First-principles data

compound	symmetry	case	method	remark	result	lab value
pyrite-type RuS2	Pa-3	at 6 GPa	B3LYP	-	calculated bandgap 2.17 eV	RuS2 (Pa-3) at ambient pressure: band gap 1.3 eV (single crystal, optical)
BiSbTe3	-	two-dimensional crystal, biaxial strain ε_∥ = +6%	PET-OMAD-S (machine-learned potential)	-	E_strain 39.21 meV per atom; mean in-plane stress (σ_xx + σ_yy)/2 (negative in compression) 2.923 N/m	-
CrSbCo2O6	Cmcm	-	PBE+U	-	magnetic moment per atom 0.50 Bohr magnetons per atom	-
Ga2MnSiO6	P-6m2	under 9 GPa	DFT (LDA)	-	magnetic moment per atom 0.40 Bohr magnetons per atom	-
Li2SiO3 (dilithium metasilicate)	Cmc2_1	-0.8% isotropic strain within the (100) plane	DFT (LDA)	-	calculated smallest valence-to-conduction band gap at the same k-point 5.754 eV	-
CoPtNi2Si4	Pm	+1% uniaxial strain along [001]	SevenNet-l3i5 (machine-learned potential)	-	E_strain 0.346 meV per atom; σ (uniaxial, tension positive) 0.855 GPa	-
PdReV3Tb9	Pm	-	DFT-PBE	-	volume per atom 25.1 Å³/atom	-
CoMnOS	Cm	-	DFT-PBE	-	crystallographic density D_x 4.904 g/cm³; average nearest-neighbor distance ⟨d_NN⟩ 2.006 Å; cell length a 5.973 Å; lattice constant b 3.297 Å; lattice constant c 5.601 Å; conventional unit-cell parameter β 96.14 °	-
NbLi2SbO6	R3	-	SevenNet-l3i5 (machine-learned potential)	-	volume per atom 11.8 Å³/atom	-
LiI	P63mc	+1.2% biaxial strain in the (0001) plane	DFT-PBE	-	lattice strain perpendicular to the (0001) planes -1.030 %	-
monoclinic ZrO2	P21/c	-1% uniaxial strain along [001]	DFT (LDA)	-	calculated bandgap 3.66 eV	unstrained ZrO2 (P21/c): band gap 5.5 eV
VGe3	Pm-3n	ε_[111] = +0.75%, uniaxial	DFT-PBE	-	magnetic moment per atom 0.39 Bohr magnetons per atom	-
KNbO3 (potassium metaniobate)	R-3	-	DFT-PBE	doubtful: it includes the strain energy of another functional's geometry	heat of formation -2.54 eV atom⁻¹	KNbO3 (orthorhombic perovskite, Amm2): formation enthalpy -1336 kJ/mol (powder, 298 K, oxide melt solution calorimetry with thermochemical cycle)
SnSeTe	Pm	lattice parameters set to MoSeTe values	PBE+D3(BJ)	-	average nearest-neighbor distance ⟨d_NN⟩ 2.749 Å; avg. NN distance at the Sn site (8 neighbors) 2.976 Å	-
Ga3InN4	P3m1	-	GFN1-xTB (tight binding)	-	volume per atom 13.9 Å³/atom	-
Cs2LiYCl6	P4/mmm	P4/mmm order with 67% unlike pairs	DFT-PBEsol	-	volume per atom 28.3 Å³/atom	Cs2LiYCl6 (Fm-3m): volume 28.82 Å³/atom (diffraction)